Computed values

Compound, Space group, Case, experimental value, Functional, Remark, Result
LuYSn6, "P4/mmm, no. 123", -, -, PW91, -, density of states N(E) averaged over approximately EF ± 0.2 eV 0.515 states/eV per atom
ordered Zr0.5Ti0.5N, "R-3m, no. 166", -1.2% uniaxial strain along [11-20], -, PET-OMAD-S (machine-learned potential), -, cell volume per atom 10.5 Å³/atom
SrGa2As2, "P21/c, no. 14", -, -, DFT (PBE), -, mh* (harmonic average over directions) 0.580 m₀
Ag2ZnPbS4, "I-42m, no. 121", +2.4% biaxial strain in the (100) plane, -, SevenNet-l3i5 (machine-learned potential), -, "ΔE vs. the undeformed cell 3.267 meV per atom; average in-plane normal stress (+ tensile, − compressive) 0.902 GPa"
BaSrZr2O6, "I-42m, no. 121", -, -, DFT (PBEsol), doubtful, mh* (harmonic average over directions) 2.356 m₀
KLaHf2O6, "Amm2, no. 38", -, -, DFT (r2SCAN), -, cell volume per atom 13.7 Å³/atom
cubic antiperovskite lithium oxide chloride, -, -, a = 3.91 Å (antiperovskite), DFT (LDA), -, ρ 2.232 g/cc; average nearest-neighbor distance 2.043 Å; cell parameter a 3.774 Å; mean distance between the lithium site and the 2 closest atoms 1.887 Å
hexagonal Na3Sb, P63/mmc, -0.75% biaxial strain in the (0001) plane, "Na3Sb (hexagonal, P63/mmc): band gap = 1.1 eV (n-type photocathode)", hybrid DFT (HSE06), -, theoretical band gap 1.08 eV
GeSiO4, Cmmm, -0.8% uniaxial strain along [100], -, HSE06@PBE, -, theoretical band gap 5.09 eV
MnP-type NiSi, Pnma, -2% biaxial strain in the (001) plane, "unstrained NiSi (Pnma): band gap = 0 eV (metallic, no gap)", DFT (r2SCAN), -, theoretical band gap 0.00 eV
RuFe, Cm, +0.5% biaxial strain in the (001) plane, -, DFT (PBEsol), doubtful, cell parameter a 8.492 Å; b 2.586 Å; c-axis lattice parameter 7.117 Å; ρ 11.03 g/cc; average nearest-neighbor distance 2.500 Å; minimum distance from Fe to its nearest neighbors 2.480 Å
h-boron nitride, -, +1.5% uniaxial strain along [1-100], -, rev-vdW-DF2, -, "ΔE vs. the undeformed cell 5.054 meV per atom; σ (uniaxial, tension positive) 12.25 GPa"
Ga2AlN3, "P3m1, no. 156", P3m1 order with 17% unlike pairs, -, DFT (PBEsol), -, cell parameter a 3.160 Å; c-axis lattice parameter 15.38 Å; ρ 5.204 g/cc; average nearest-neighbor distance 1.921 Å
hafnium germanate (HfGeO4), "I41/a, no. 88", -, -, WC, -, theoretical min. direct gap 3.808 eV
SrAl2TiO6, "R32, no. 155", at 3 GPa, -, rigid-ion Morse (force field), -, cell volume per atom 10.4 Å³/atom
Ba2TiTaO6, P4/mmm, -, -, vdW-DF-cx, -, cell volume per atom 13.2 Å³/atom
NbN, I41md, -, NbN (Fm-3m): volume = 10.50 Å³/atom (diffraction), MACE-MPA-0 (machine-learned potential), -, cell volume per atom 11.0 Å³/atom
thortveitite-type indium digermanate, -, -2.4% uniaxial strain along [001], unstrained In2Ge2O7 (C2/m): volume = 12.54 Å³/atom (diffraction), MACE-MPA-0+D3(BJ) (machine-learned potential), -, cell volume per atom 13.2 Å³/atom
Hf3S5Se, -, "sheet, +1.5% biaxial strain in its plane", -, rev-vdW-DF2, without LO-TO splitting, maximum zone-center phonon frequency (no LO-TO splitting) 308 cm⁻¹
CrCdSTe, "P3m1, no. 156", -0.5% uniaxial strain along [1-100], -, DFT (PBEsol), -, mean transverse normal strain 0.179 %
CdSn2CuO4, P4mm, -, -, rev-vdW-DF2, -, cell parameter a 3.895 Å; c-axis lattice parameter 8.612 Å; ρ 6.067 g/cc; average nearest-neighbor distance 2.139 Å; minimum distance from O to its nearest neighbors 1.965 Å; maximum first-shell O–neighbour separation r_max 2.314 Å
HfTiSnSiO8, "I-4m2, no. 119", -, -, DFT (r2SCAN), -, cell volume per atom 11.4 Å³/atom
Lu3InN4, I4/mmm, -, -, DFT (PBEsol), -, cell volume per atom 13.0 Å³/atom
L12 Ag3In, -, -, -, DFT (r2SCAN), -, frequency of the lowest Γ-point optical mode (negative values denote imaginary frequencies) 89.44 cm⁻¹
B2AlAs3, Imm2, -, -, DFT (r2SCAN), -, mh* (harmonic average over directions) 0.243 m₀; Hill-averaged shear modulus GH 84.87 GPa; VRH Young's modulus 202.8 GPa; Poisson's ratio (Voigt–Reuss–Hill average) 0.195; HV (empirical estimate) 12.81 GPa
RhCo3, "Cmmm, no. 65", -, -, DFT (PBE), -, density of states N(E) averaged over approximately EF ± 0.2 eV 1.323 states/eV per atom; mean carrier speed at the Fermi energy 2.838 10⁵ m/s; degree of spin polarisation around EF -57.83 %; maximum local spin moment 1.846 μ_B
Cs3BrI2, C2/m, -, -, DFT (PBEsol), -, cell volume per atom 43.5 Å³/atom
Fe3Co2Pt, "Cmmm, no. 65", -, -, rSCAN, -, density of states N(E) averaged over approximately EF ± 0.2 eV 0.691 states/eV per atom; degree of spin polarisation around EF -59.04 %; maximum local spin moment 3.113 μ_B
Cs2NaCoF6, "R-3m, no. 166", -0.5% biaxial strain in the (0001) plane, -, r2SCAN+rVV10, -, magnetic moment 0.40 μ_B/atom
wurtzite nickelous oxide, -, on the lattice of ZnO, "unstrained NiO (Fm-3m): ordered moment = 2 μB (for Ni, bulk)", DFT (r2SCAN), -, density of states N(E) averaged over approximately EF ± 0.2 eV 0.729 states/eV per atom; mean carrier speed at the Fermi energy 2.051 10⁵ m/s; degree of spin polarisation around EF -99.99 %; maximum local spin moment 1.621 μ_B
ordered Hf0.5Ti0.5C, "P4/mmm, no. 123", -, -, PET-OMAD-S (machine-learned potential), without LO-TO splitting, maximum zone-center phonon frequency (no LO-TO splitting) 646 cm⁻¹
Ni5CuSn6, "P-3m1, no. 164", -, -, DFT (PBEsol), -, enthalpy of formation -0.27 eV per atom